Computed values

compound; space group; case; functional; remark; result; lab value
Fe3Pt2Ni; C2/m; (100) surface, 12.8 Å film; PBEsol; -; specific surface energy 1.77 J m-2; -
rhombohedral BTO; -; substitutional Ru on the Ti site (Ru_{Ti}), 1 out of 9; r²SCAN; -; "computed width of the largest electronic gap close to EF 0.876 eV; computed energy separation between the highest filled and lowest empty states 0.000 eV"; undoped BaTiO3 (P4mm): band gap = 3.55 eV (polycrystal, optical band gap)
Li1 Lu1 S1 Te1; P3m1; (11-20) surface plane, 6.1 Å thick film; HSE06; -; electron affinity χ 2.84 eV; -
BaY2S3; P-3m1; Br substituting for S (next to 3 Ba and 3 Y), 8.33% Br; r2SCAN+D3(BJ); -; DOS near EF (about ±0.4 eV) 0.377 states/eV per atom; -
Cu2 S4 Si1 Sr1; I-42m; (100) surface plane, 6.1 Å thick film; PBEsol; -; ionisation energy 4.96 eV; -
Al3 Cu2 Sr1; Cmcm; -; r²SCAN; -; "unit-cell parameter a 10.52 Å; b-axis lattice constant 8.096 Å; c 5.156 Å"; -
C5 Hf4 Ti1; -; slab cut parallel to the (100) plane, approx. thickness: 7 Å, orientation: {310} (parent cubic basis), substitution: B for outermost C; HSEsol+SOC; -; work function Φ 4.04 eV; -
MoSi2-type Au2Al; -; substitutional Ni on the Al site (Ni_{Al}), 1 out of 9; SevenNet-0 (machine-learned potential); -; energy of substitution 0.74 eV; -
Co5 Fe9 Mn2; P4/mmm; substitutional Au on the Co site (Au_{Co}) (site 3 of 3), 1 out of 10; PBEsol; -; "unit-cell parameter a 5.658 Å; c 5.597 Å; avg. dopant–NN distance (8 neighbors) 2.538 Å; volumetric strain based on volume per atom 2.216 %"; -
Sr2RuCoSi2; P-4m2; -; WC; -; DOS near EF (about ±0.4 eV) 0.585 states/eV per atom; -
Ni8 Pt1; I4/mmm; (100) surface plane, 7.5 Å thick film; HSE06; -; computed VBM–CBM gap 0.00 eV; -
L12 FePd3; -; -; TM; -; "DOS near EF (about ±0.4 eV) 0.920 states/eV per atom; spin polarization near the Fermi level -48.35 %; maximum local spin moment 3.323 μB"; ordered moment = 3.1 μB (ordered, for Fe)
Fe5 Ga7 Sc1; Imm2; neutral H interstitial (H_{i}), 26-site supercell, all Δμ = 0 relative to the elemental phases; PBEsol; doubtful: it relaxed to a cell whose proportions differ from the given one's by over 8%; formation energy E_f 0.17 eV; -
Se4 V5; I4/m; -; r²SCAN; -; average volume per atom 15.9 Å³ per atom; -
PdCu2In; P4/mmm; neutral In vacancy, 32-atom cell, from the pure elements; PBEsol; -; formation energy E_f 1.70 eV; -
barium chromate (BaCrO4); I4_1/amd; -; TPSSh; -; "computed width of the largest electronic gap close to EF 3.358 eV; computed energy separation between the highest filled and lowest empty states 3.358 eV"; BaCrO4 (Pnma): band gap = 2.63 eV
Pb2 S2 Se1 Sn1; Pm; neutral Se monovacancy (V_{Se}) (next to 4 Pb and 2 Sn), 24-site supercell, all Δμ = 0 relative to the elemental phases; r2SCAN+rVV10; -; formation energy E_f 2.29 eV; -
Al1 Ca1 Mg1; P-62m; substitutional Ge on the Al site (Ge_{Al}) (next to 6 Ca and 3 Mg), 1 out of 9; PBEsol; -; DOS near EF (about ±0.4 eV) 0.474 states/eV per atom; -
Cu1 In3 Sr1; I4mm; (100) surface plane, 9.0 Å thick film; HSE06; -; computed VBM–CBM gap 0.00 eV; -
In2 Zn1; Fm-3m; substitutional Ge on the In site (Ge_{In}), 1 out of 16; HSE06; doubtful; DOS near EF (about ±0.4 eV) 0.278 states/eV per atom; -
Ba2CuAsO; P21/m; -; PBEsol; -; Debye temperature from elastic wave velocities 250.5 K; -
Ag5 Ga6 Mg1; C2/m; (010) surface plane, 4.4 Å thick film; LDA; doubtful: it includes the strain energy of another functional's geometry; specific surface energy 1.11 J m-2; -
Fe1 Mn2; C2/m; (100) surface plane, 4.3 Å thick film; MACE-MPA-0 (machine-learned potential); -; specific surface energy 2.53 J m-2; -
Hf2 N4 Nb1 Ti1; R3m; (11-20) surface plane, 7.8 Å thick film; HSE06; doubtful: it includes the strain energy of another functional's geometry; specific surface energy 2.57 J m-2; -
CsRb3Ca2H8; Amm2; -; PBEsol; -; average volume per atom 21.0 Å³ per atom; -
Ag1 Mg1 Pd1 Zr1; F-43m; (110) surface plane, 13.9 Å thick film; LDA; doubtful: it includes the strain energy of another functional's geometry; specific surface energy 1.50 J m-2; -
Cs1 Mo3 S3; P6_3/m; (0001) surface plane, 4.4 Å thick film; r2SCAN+rVV10; -; electron affinity χ 3.92 eV; -
N5 Ti2 W3; P-6m2; -; HISS+SOC; -; DOS near EF (about ±0.4 eV) 0.202 states/eV per atom; -
Mn4 Nb1 Ti3; Pmmm; substitutional vanadium on the Ti site (14-fold site), 1 out of 12; optB88-vdW; doubtful: it includes the strain energy of another functional's geometry; energy of substitution 0.06 eV; -
Ag2 Ru1 V1; P4/nmm; (100) surface plane, 8.8 Å thick film; HSE06; -; DOS near EF (about ±0.2 eV) 0.365 states/eV per atom; -
Al1 Cr2 Fe1; F-43m; (110) surface plane, 8.0 Å thick film; optB86b-vdW; doubtful; total magnetic moment per atom 0.43 μB per atom; -
C6 Fe1 N6 Sn2; P-3; -; HSE12s+SOC; -; "computed direct gap Eg,dir 5.041 eV; hole effective mass (harmonic mean over directions) 2.027 m_0"; -